First-principles data

Compound  Space group  Case  experiment  Functional  Remark  Result
CdPb$_3$Zr$_5$  P6$_3$/mcm, #193  +1% (0001) biaxial strain  -  WC  -  DOS within ~0.4 eV of E$_F$ 0.797 states/eV per atom
Co$_4$Ge$_2$Nb$_3$Si$_2$  Immm, #71  -  -  r2SCAN+rVV10  -  DOS within ~0.4 eV of E$_F$ 0.553 states/eV per atom
Fe$_9$O$_{10}$  P$\bar{1}$, #2  -  -  PBEsol  not the ground state  DOS within ~0.4 eV of E$_F$ 0.715 states/eV per atom; DOS spin polarization near E$_F$ -53.75 %; maximum atom-resolved spin moment 3.618 Bohr magnetons
Ba3HfZr2As6  C2/m  on the lattice of Ba3HfZr2P6  -  HSE06  -  DOS within ~0.4 eV of E$_F$ 0.126 states/eV per atom
Co$_3$InSc$_2$  P6$_3$/mmc, #194  -  -  WC  -  DOS within ~0.4 eV of E$_F$ 1.130 states/eV per atom; DOS spin polarization near E$_F$ -44.32 %; maximum atom-resolved spin moment 1.159 Bohr magnetons
FePd$_9$Ti$_2$  P4/mmm, #123  +4.5% [001]/[100] shear strain  -  HSE12s  -  DOS within ~0.4 eV of E$_F$ 0.196 states/eV per atom; DOS spin polarization near E$_F$ 8.29 %; maximum atom-resolved spin moment 4.111 Bohr magnetons
Ni$_9$TiYZr  R3m, #160  -  -  LDA  -  DOS within ~0.4 eV of E$_F$ 1.093 states/eV per atom
Al8SiCN4S2  Amm2  -4.5% uniaxial strain along [100]  -  PBEsol  -  DOS within ~0.4 eV of E$_F$ 0.137 states/eV per atom; energy relative to the unstrained structure 11.62 meV atom⁻¹; axial stress under uniaxial loading (tensile positive) -5.462 GPa
La2Cu2Se5  P42/m  -  -  PBEsol  -  DOS within ~0.4 eV of E$_F$ 0.312 states/eV per atom; shear modulus (VRH average) 15.41 GPa; Young's modulus (Voigt–Reuss–Hill average) 42.74 GPa; second-order elastic constant C$_{11}$ 82.50 GPa; second-order elastic constant C$_{12}$ 49.82 GPa; second-order elastic constant C$_{13}$ 48.96 GPa
CGe$_4$La$_4$NSc$_4$  Cmmm, #65  [100] axis strained uniaxially by +0.8%  -  SG4  -  DOS within ~0.4 eV of E$_F$ 0.504 states/eV per atom
BiIn$_2$IrO$_8$  Cmmm, #65  +1.6% (001) biaxial strain, out-of-plane dimension fixed  -  vdW-DF2  -  DOS within ~0.4 eV of E$_F$ 0.267 states/eV per atom; DOS spin polarization near E$_F$ 14.59 %; maximum atom-resolved spin moment 0.822 Bohr magnetons
NTe  Cmcm  started as Cmcm  -  SCAN+rVV10  -  DOS within ~0.4 eV of E$_F$ 0.216 states/eV per atom
La9Fe2Sn3  P-3m1  -  -  mBEEF  -  DOS within ~0.4 eV of E$_F$ 0.737 states/eV per atom
AuIn$_2$  Pnma, #62  -0.8% (100) biaxial strain  -  PBEsol  -  DOS within ~0.4 eV of E$_F$ 0.371 states/eV per atom; energy relative to the unstrained structure 1.270 meV atom⁻¹; average in-plane stress (σ$_{xx}$ + σ$_{yy}$)/2 (tensile > 0) -0.917 GPa
Ag$_2$AlTe$_4$Zn  Aem2, #39  -  -  PBEsol  -  DOS within ~0.4 eV of E$_F$ 0.404 states/eV per atom; relative energy vs. I$\bar{4}$ ordering 9.353 meV atom⁻¹
C$_4$Ge$_4$Si$_6$SnZr  Amm2, #38  -  -  PBEsol  -  DOS within ~0.4 eV of E$_F$ 0.267 states/eV per atom
FeSn2  Fddd  spins alternating (010) planes  FeSn2 (tetragonal, I4/mcm): ordered moment = 1.6 μB (for Fe, neutron diffraction)  PBEsol  -  DOS within ~0.4 eV of E$_F$ 0.828 states/eV per atom; maximum atom-resolved spin moment 1.211 Bohr magnetons; energy relative to the ferromagnetically initialized state 45.66 meV per Fe atom
AlFe$_2$Ge  I4/mmm, #139  -  -  PBEsol  -  DOS within ~0.4 eV of E$_F$ 0.871 states/eV per atom; DOS spin polarization near E$_F$ -12.02 %; maximum atom-resolved spin moment 0.275 Bohr magnetons; ΔE relative to the P4/mmm ordered structure (67% unlike pairs) -12.51 meV atom⁻¹
Mo$_2$PdPt$_7$W$_2$  Pmm2, #25  +1.5% (001) biaxial strain, out-of-plane dimension fixed  -  r²SCAN  -  DOS within ~0.4 eV of E$_F$ 0.562 states/eV per atom; average in-plane stress (σ$_{xx}$ + σ$_{yy}$)/2 (tensile > 0) 9.780 GPa
Sr3Ir7Cu2  R-3m  at 2.5 GPa  -  LDA  doubtful  DOS within ~0.4 eV of E$_F$ 1.003 states/eV per atom
bismuth diselenide (BiSe$_2$)  Ibam, #72  -  -  PBEsol  -  DOS within ~0.4 eV of E$_F$ 0.288 states/eV per atom
Y3ScGa2Se6  Cm  -0.8% biaxial strain in the (100) plane  -  r²SCAN  -  DOS within ~0.4 eV of E$_F$ 0.467 states/eV per atom; energy relative to the unstrained structure 1.010 meV atom⁻¹; average in-plane stress (σ$_{xx}$ + σ$_{yy}$)/2 (tensile > 0) -0.824 GPa
AuCu3-type Pb$_3$U  -  -  ordered moment = 1.7 μB (for U, roughly)  LDA  -  DOS within ~0.4 eV of E$_F$ 2.066 states/eV per atom; maximum atom-resolved spin moment 2.278 Bohr magnetons
Au$_2$Ba$_3$P$_4$Zn$_2$  P$\bar{3}$m1, #164  external pressure of 8 GPa  -  HSE06  -  DOS within ~0.4 eV of E$_F$ 0.101 states/eV per atom